1. tristrontium dibismuthide in P3̄m1: PET-MAD-S 1.6 (machine-learned potential) energy relative to the R3̄ phase 17.96 meV/atom
2. bismuth antimonate in Cmc2₁: GGA-PBEsol average volume per atom 13.3 A^3/atom [expt.: BiSbO4 (C2/c): volume 12.86 Å³/atom (293 K, diffraction)]
3. As3 Ba2 Cu3 Sr1 in R32, uniaxial strain ε = -0.5% along [112̄0]: HSE (remark: doubtful) calculated smallest direct gap 0.589 eV
4. As1 Fe1 Hf1 in P6̄2m, lattice fixed to that of NbFeAs: PET-OMat-S (machine-learned potential) modulus of rigidity (Hill average) 88.66 GPa, Young's modulus E in the Hill approximation 232.7 GPa, elastic stiffness constant C11 303.6 GPa, elastic stiffness constant C12 145.4 GPa, elastic stiffness constant C13 162.8 GPa, elastic stiffness constant C33 310.7 GPa
5. Cd2 Cu4 S2 Se6 Si1 Sn1 in Cm, uniaxial strain ε = +3% along [001]: r2SCAN0 calculated smallest direct gap 2.019 eV
6. SrEu4Mg in P4/mmm: GGA-PBEsol (remark: doubtful: the average over energy may be far from the value at the Fermi level itself, and can even change the other way) electronic DOS in a window of about ±0.2 eV centered on the Fermi energy 1.585 states/eV per atom, electron spin polarization in an energy window around E_F 52.46 %
7. Ca2 Cd1 Te3 in Immm: RS-DDH calculated band-gap energy 1.67 eV
8. Mg1 S4 Ta2 in Pnnm: HSE calculated density 6.904 g/cm³, average nearest-neighbour interatomic distance 2.467 Å, cell parameter a 5.729 Å, lattice constant b 12.93 Å, cell length c 3.340 Å, avg. NN distance at the Ta site (6 neighbors) 2.478 Å
9. Al1 Cu1 F6 in P3̄: optPBE-vdW (remark: doubtful) total magnetic moment per atom 0.08 Bohr magnetons per atom
10. lanthanum diantimonide in P4/nmm: GGA-PBEsol average volume per atom 29.2 A^3/atom
11. Cu2CdSiS4 in Aem2: PET-OMat-S (machine-learned potential) transverse wave speed c_T in a polycrystalline solid 2.359 km/s, θ_D^el 290.0 K
12. Mo5 Nb2 in C2/m, +3% biaxial (001) strain at constant perpendicular cell length: r²SCAN electronic DOS in a window of about ±0.2 eV centered on the Fermi energy 0.517 states/eV per atom, strain energy 48.91 meV/atom, direction-averaged in-plane stress σ_ip (positive for tension) 14.94 GPa
13. Ge4 N8 Pb1 Si1 in I4̄, uniaxial strain ε = -0.8% along [001]: GGA-PBEsol average volume per atom 11.9 A^3/atom
14. Cd3 Pb2 Se1 Te4 in I4mm, under 6 GPa: HSE electronic DOS in a window of about ±0.2 eV centered on the Fermi energy 0.119 states/eV per atom
15. Cd5 Se1 Te4 in I4̄m2: HSE calculated smallest direct gap 1.389 eV [expt.: Cd5 Se1 Te4 (alloy, F-43m): band gap 1.43 eV (photoluminescence)]
16. Ge3 Mo1 W4 in I4/mcm: HSE E_f 0.15 eV per atom